First-principles data

At the PET-MAD-S 1.6 (machine-learned potential) level, TaWSi4 in Cmmm (-2.25% uniaxial strain along [001], other dimensions held) shows a lowest zone-center optical phonon frequency (negative if imaginary) of 166.2 cm⁻¹.

At the PET-OMat-S (machine-learned potential) level, Mg4CdO5 in I-4m2 (-1.6% isotropic strain within the (001) plane) shows a cell volume per atom of 13.0 A^3/atom.

According to PET-OMat-S (machine-learned potential), AgCuSn in I4/mmm (remark: without LO-TO splitting) has a highest phonon wavenumber at q = 0 (without LO–TO splitting) of 177 cm⁻¹.

According to PBEsol, CuNi4La in P-6m2 (uniaxially strained by +1.5% along [0001], zero transverse strain) has a density of states N(E) averaged over approximately E_F ± 0.2 eV of 0.964 states/eV per atom, a spin polarisation of the electronic states near the Fermi level of -24.70 %, a largest single-site spin moment (m_max) of 0.136 μB, a strain-induced change in total energy of 2.579 meV per atom and a uniaxial stress (tension positive) of 3.783 GPa.

At the LDA+U level, lead zirconate titanate 50/50 in I4/m shows a reciprocal of the direction-averaged inverse hole effective mass of 0.675 m_e.

According to PBE, ReMoW2Se8 in P3m1 has a density of states N(E) averaged over approximately E_F ± 0.4 eV of 0.251 states/eV per atom, a spin polarisation of the electronic states near the Fermi level of 14.87 % and a largest single-site spin moment (m_max) of 0.327 μB.

At the RPBE level, GaIn in R-3m shows an average band velocity magnitude at E_F of 13.12 10⁵ m/s and a relative energy E_rel vs. the CsCl-type polymorph of 5.67 meV per atom.

According to HSE06@PBE, a sheet of HfSSe has a theoretical bandgap of 1.53 eV.

At the PET-OMat-S (machine-learned potential) level, cubic lutetium dihydride shows a lowest zone-center optical phonon frequency (negative if imaginary) of 980.0 cm⁻¹.

According to PBEsol, Pt5PdGe2Si in Amm2 (+2.4% biaxial strain in the (001) plane) has a maximum distance from Pd to its first-shell neighbors of 2.884 Å and a (001) out-of-plane strain of -3.101 %.

According to r2SCAN, Pd2Ge in P6_3/mmc has a density of states N(E) averaged over approximately E_F ± 0.2 eV of 0.482 states/eV per atom.

At the HSE06 level, cubic perovskite CsCdF3 in Pm-3m shows a theoretical bandgap of 5.38 eV.

At the PBE+D3(BJ) level, Zn2SSe in P-4m2 (-0.75% biaxial strain in the (110) plane) shows a CBM effective mass of 0.14 m_e.

As measured, GaP (F-43m) has a highest zone-centre phonon of 364.2 cm⁻¹ (far-infrared ellipsometry). According to PBEsol, wurtzite gallium monophosphide (remark: without LO-TO splitting) has a highest phonon wavenumber at q = 0 (without LO–TO splitting) of 366 cm⁻¹.

According to PBEsol, Ni2CdO4 in Fd-3m (FM state) has a theoretical bandgap of 0.00 eV.

According to PBE, Zr6CN5 in C2/m (+1.5% biaxial strain in the (010) plane) has a cell volume per atom of 12.6 A^3/atom.